Crystal; Symmetry; Case; Functional; Remark; Result; experiment
marcasite-type FeP2; Pnnm; +3% biaxial strain in the (001) plane; PBEsol; -; lowest optical phonon at the zone centre (negative if imaginary) 200.2 cm⁻¹; -
beta-Si₃N₄; -; -; SevenNet-l3i5 (machine-learned potential); without LO-TO splitting; top optical phonon 1017 cm-1; highest zone-centre phonon = 1045 cm⁻¹ (beta, ceramic, 300 K, micro-Raman)
TaS₂; -; two-dimensional crystal, ε_biax = +1.6% in plane; LDA; without LO-TO splitting; top optical phonon 370 cm-1; -
ScGaAl₂N₄; Cm; at 7.5 GPa; PBE; -; mean electron mass 0.30 m_e; -
Ca₂AlTaO₆; P4/mmm; -; PBE; -; hole mass (harmonic mean over directions) 1.206 m_e; -
BaPtSn; P6̄m2; -; PBEsol; -; "density of states within about 0.2 eV of the Fermi level 0.805 states/eV per atom; Drude plasma energy (mean over directions) 4.359 eV; Drude plasma energy (in the basal plane) 4.656 eV; Drude plasma energy (along c) 3.694 eV; resistivity times mean free path, ρλ (mean over directions) 14.94 10⁻¹⁶ Ω m²; resistivity times mean free path, ρλ (in the basal plane) 16.11 10⁻¹⁶ Ω m²"; -
Ga₄Al₂N₃As₃; P3m1; biaxially strained by -3% in the (0001) plane, cell otherwise fixed; LDA; -; calculated band gap 0.00 eV; -
SnGe; Imm2; +2.4% [010] uniaxial strain; r2SCAN; -; volume 29.2 Å³/atom; -